At the r2SCAN+U level, monoclinic KN<sub>3</sub>O<sub>11</sub>Pu (space group C2/c, monoclinic) shows a volume of 14.1 Å³ per atom.
According to DFT-r2SCAN, tetragonal FeMnPd<sub>14</sub> (space group P4/mmm, tetragonal) has a volume of 14.8 Å³ per atom.
According to DFT-r2SCAN, tetragonal AgPd<sub>3</sub>Sn<sub>4</sub>Sr<sub>2</sub> (space group P-4m2, tetragonal) has a volume of 23.7 Å³ per atom.
At the DFT-r2SCAN level, tetragonal Ge<sub>2</sub>Ir<sub>2</sub>Nd (space group P4/nmm, tetragonal) shows a volume of 18.3 Å³ per atom.
In experiments on (C6H8N2)(C6I2F4) (P-1), the volume is 12.79 Å³/atom (106 K, diffraction). According to r2SCAN+rVV10, triclinic (C<sub>6</sub>H<sub>8</sub>N<sub>2</sub>)(C<sub>6</sub>I<sub>2</sub>F<sub>4</sub>) (space group P-1, triclinic) has a volume of 12.2 Å³ per atom.
At the r2SCAN+rVV10 level, hexagonal Mo<sub>6</sub>SrTe<sub>6</sub> (space group P-6, hexagonal) shows a volume of 26.2 Å³ per atom.
At the DFT-r2SCAN level, cubic N<sub>3</sub>Sc<sub>3</sub>Zr (space group I-43m, cubic) shows a volume of 13.3 Å³ per atom.
According to r2SCAN+rVV10, rhombohedral IrLa<sub>8</sub>S<sub>3</sub>Se<sub>4</sub> (space group R-3m, rhombohedral) has a volume of 27.1 Å³ per atom.
According to r2SCAN+rVV10, rhombohedral Br<sub>6</sub>PbTl<sub>4</sub> (space group R-3c, rhombohedral) has a volume of 34.2 Å³ per atom.
According to DFT-r2SCAN, orthorhombic GeInLa (space group Cmcm, orthorhombic) has a volume of 27.8 Å³ per atom.
When BaFeO4 (Pnma) is measured, the volume is 15.08 Å³/atom (diffraction). At the r2SCAN+U level, orthorhombic barium ferrate (space group Pnma, orthorhombic) shows a volume of 15.2 Å³ per atom.
At the DFT-r2SCAN level, La2Ni3PdGe4 (space group P-4m2) shows a volume of 17.6 Å³ per atom.
At the DFT-r2SCAN level, orthorhombic Au<sub>4</sub>Pt<sub>3</sub>Sr<sub>2</sub> (space group Fmmm, orthorhombic) shows a volume of 20.1 Å³ per atom.
According to DFT-r2SCAN, rhombohedral B<sub>2</sub>BaO<sub>6</sub>Po (space group R-3, rhombohedral) has a volume of 14.3 Å³ per atom.
At the DFT-r2SCAN level, orthorhombic Ca<sub>2</sub>ScSe<sub>3</sub> (space group Fddd, orthorhombic) shows a volume of 23.8 Å³ per atom.
At the r2SCAN+U level, monoclinic Br<sub>6</sub>Ce<sub>2</sub>K (space group C2/m, monoclinic) shows a volume of 40.5 Å³ per atom.
According to r2SCAN+U, monoclinic CuMnO<sub>8</sub>Se<sub>2</sub> (space group C2/m, monoclinic) has a volume of 12.9 Å³ per atom.
According to r2SCAN+rVV10, Cs2Pu3S6 (space group C2/m) has a volume of 32.0 Å³ per atom.
According to DFT-r2SCAN, tetragonal InNi<sub>6</sub>V (space group P4/mmm, tetragonal) has a volume of 11.7 Å³ per atom.
According to r2SCAN+rVV10, Ti4OTe9I4 (space group C2/c) has a volume of 31.3 Å³ per atom.
According to DFT-r2SCAN, tetragonal PPd<sub>2</sub>SiSr (space group I4mm, tetragonal) has a volume of 18.0 Å³ per atom.
According to DFT-r2SCAN, tetragonal Co<sub>3</sub>In<sub>2</sub>Ta (space group P4/mmm, tetragonal) has a volume of 14.9 Å³ per atom.
At the DFT-r2SCAN level, monoclinic KMnS<sub>2</sub> (space group C2/c, monoclinic) shows a volume of 26.9 Å³ per atom.
At the DFT-r2SCAN level, orthorhombic Al<sub>2</sub>Ba<sub>3</sub>In<sub>3</sub> (space group Cmcm, orthorhombic) shows a volume of 32.9 Å³ per atom.
At the DFT-r2SCAN level, YGaGe2 (space group P4/mmm) shows a volume of 19.6 Å³ per atom.
According to DFT-r2SCAN, tetragonal NbRuZr<sub>2</sub> (space group P4/mmm, tetragonal) has a volume of 18.9 Å³ per atom.
According to DFT-r2SCAN, tetragonal Ti<sub>2</sub>ZnZr (space group P4/mmm, tetragonal) has a volume of 17.8 Å³ per atom.
At the r2SCAN+U level, triclinic Br<sub>4</sub>Cs<sub>2</sub>F<sub>2</sub>Pu (space group P-1, triclinic) shows a volume of 33.9 Å³ per atom.
According to DFT-r2SCAN, rhombohedral MgMnO<sub>6</sub>Tl<sub>2</sub> (space group R3, rhombohedral) has a volume of 11.3 Å³ per atom.
According to DFT-r2SCAN, rhombohedral Ca<sub>3</sub>CuZn<sub>8</sub> (space group R3m, rhombohedral) has a volume of 18.0 Å³ per atom.
According to DFT-r2SCAN, monoclinic Ni<sub>3</sub>PdSi<sub>4</sub> (space group P2<sub>1</sub>/m, monoclinic) has a volume of 12.7 Å³ per atom.
According to DFT-r2SCAN, tetragonal InScY (space group I4mm, tetragonal) has a volume of 26.1 Å³ per atom.